DFT-LDA gives 1T-Li2MnO2 (+1.5% [0001] uniaxial strain) a largest spin moment on one atom of 4.286 μB.

GGA-PBEsol predicts that FeCo3Pd2 (P3m1, no. 156) has a largest spin moment on one atom of 2.834 μB.

r2SCAN meta-GGA gives CsFeMo2O8 (P-3m1, no. 164) a largest spin moment on one atom of 4.180 μB.

PBE+U predicts that LuTlNi6O8 (Pm-3) has a largest spin moment on one atom of 1.540 μB.

GGA-PBE predicts that Sc2Mn12P7 (P-6) has a largest spin moment on one atom of 2.410 μB.

GGA-PBE gives Fe5Ge2Si (Pbam, no. 55) a largest spin moment on one atom of 1.910 μB.

HSE03 predicts that BaFe2ZrO6 (P4/mmm, no. 123) has a largest spin moment on one atom of 4.235 μB.

GGA-PBE predicts that MnZnO2 (Pmc21, no. 26) has a largest spin moment on one atom of 4.375 μB.

vdW-DF2 gives MnBr2 (P-3m1) (remark: not the ground state) a largest spin moment on one atom of 4.654 μB. Measurements on it find an ordered moment of 5 μB (trigonal, for Mn, 1.35 K).

PBE+U predicts that Zn2CrFeO5 (P63/mmc, no. 194) has a largest spin moment on one atom of 4.320 μB.

GGA-PBE predicts that paraelectric hexagonal YMnO3 (P63/mmc) (-1% biaxial strain in the (10-10) plane) has a largest spin moment on one atom of 3.602 μB, an energy relative to the unstrained cell of 1.523 meV/atom and a mean in-plane stress, positive in tension of -2.129 GPa. Experiment gives unstrained YMnO3 (hexagonal YMnO3 type, P63cm) an ordered moment of 3.5 μB (for Mn, neutron diffraction).

PBE+U predicts that CsMnTlO3 (Cmcm, no. 63) has a largest spin moment on one atom of 2.990 μB.

r2SCAN meta-GGA gives rhodochrosite (MnCO3) (R-3c, no. 167) (-1% equibiaxial strain in (10-10)) a largest spin moment on one atom of 4.557 μB, an energy relative to the unstrained cell of 1.083 meV/atom and a mean in-plane stress, positive in tension of -1.843 GPa. When unstrained MnCO3 (calcite, R-3c) is measured, the ordered moment is 5 μB (for Mn).

HSE06@PBE gives K3MoF6 (Fm-3m, no. 225) (external pressure of 15 GPa) a largest spin moment on one atom of 2.420 μB.

HSE06 hybrid DFT gives LaBiFe2O6 (R3, no. 146) (+1.6% equibiaxial strain in (0001)) a largest spin moment on one atom of 4.060 μB.

PBE+U predicts that Sb2Ni2Ga2O9 (Pbam, no. 55) has a largest spin moment on one atom of 1.640 μB.

PBE+U predicts that Co2Zn2Ta2O9 (P-3c1, no. 165) has a largest spin moment on one atom of 2.710 μB.

PW91 gives LuFe2O4 (C2/m, no. 12) (-1% equibiaxial strain in (001)) a largest spin moment on one atom of 3.622 μB.

HSE06 hybrid DFT gives hexagonal Gd2O3 (+1% equibiaxial strain in (0001)) a largest spin moment on one atom of 6.845 μB.

GGA-PBEsol gives ScBi2FeO6 (R3) a largest spin moment on one atom of 3.942 μB.

GGA-PBEsol predicts that La2RuScO6 (P4/mmm, no. 123) (external pressure of 3 GPa) (remark: doubtful) has a largest spin moment on one atom of 0.461 μB.

PBE+U predicts that Tl6Ti2VF18 (P-3m1, no. 164) has a largest spin moment on one atom of 0.990 μB.

HSE06 hybrid DFT gives a sheet of CoCl2 a largest spin moment on one atom of 2.653 μB.

HSEsol gives Nd2ZnVO6 (P4/mmm, no. 123) a largest spin moment on one atom of 2.851 μB.

GGA-PBE gives MnSiN2 (Pna21, no. 33) (+1.5% shear, axes [100] and [001]) a largest spin moment on one atom of 3.630 μB, an energy relative to the unstrained cell of 0.528 meV/atom and a shear stress of 1.077 GPa.

DFT-LDA gives ordered MnSe0.25Te0.75 (P4mm, no. 99) a largest spin moment on one atom of 3.380 μB.

HSEsol predicts that VAlO3 (R3c, no. 161) (AFM stacking of FM (0001) layers) has a largest spin moment on one atom of 1.526 μB.

PBE+U predicts that Mo4Cr2InO17 (P-3m1, no. 164) has a largest spin moment on one atom of 2.080 μB.

HSE06 hybrid DFT gives cubic SrCoO3 (-2.4% equibiaxial strain in (001)) a largest spin moment on one atom of 2.007 μB. In the lab, unstrained SrCoO3 (cubic perovskite, Pm-3m) shows an ordered moment of 2.1 μB (polycrystal, for Co, electrochemical synthesis).

PBE+U gives V3CrO4F4 (Ama2, no. 40) a largest spin moment on one atom of 3.020 μB.

r2SCAN meta-GGA predicts that spinel CdCr2S4 (Fd-3m, no. 227) has a largest spin moment on one atom of 2.748 μB. When it is measured, the ordered moment is 3 μB (normal cubic spinel, single crystal, for Cr, 2 K, SQUID magnetometry).

GGA-PBE predicts that TaCo2 (Fd-3m, no. 227) (with the lattice vectors of HfCo2) has a largest spin moment on one atom of 0.485 μB.